Simulation summary

MS0 gives cubic perovskite SrNbO3 [Pm-3m] a cell volume per atom of 13 A^3/atom. In experiments on SrNbO3 (Pnma), the volume is 13.07 Å³/atom (diffraction). GGA-PBEsol predicts that V2Pd3Pt3 [Pmmm] has a cell volume per atom of 14 A^3/atom. r2SCAN+D3(BJ) predicts that HfSn3S6Se2 [P3m1] ((10-10) in-plane biaxial strain of -1.5%) has a cell volume per atom of 23 A^3/atom. vdW-DF-C09 predicts that Ti2VPtN [P4/mmm] has a cell volume per atom of 13 A^3/atom. mBEEF predicts that NbTa4PtAl2 [Pm] has a cell volume per atom of 16 A^3/atom. r²SCAN predicts that HfWTi3C5 [R3m] has a cell volume per atom of 11 A^3/atom. r²SCAN predicts that InAl2B2Sb4P [Imm2] has a cell volume per atom of 24 A^3/atom. r²SCAN gives Zn3InGaSe6 [R3] a cell volume per atom of 25 A^3/atom. GGA-PBEsol gives La4Al2O [I4/mmm] a cell volume per atom of 27 A^3/atom. rVV10 gives C8H6Cl2N2 [Pca2_1] a cell volume per atom of 11 A^3/atom. When it is measured, the volume is 11.31 Å³/atom (293 K, diffraction). MACE-MPA-0 (machine-learned potential) gives Si5C2Ge3 [R3m] a cell volume per atom of 17 A^3/atom. MACE-MPA-0 (machine-learned potential) gives GdCuSi [P63/mmc] (-4.5% biaxial strain in the (10-10) plane) a cell volume per atom of 18 A^3/atom.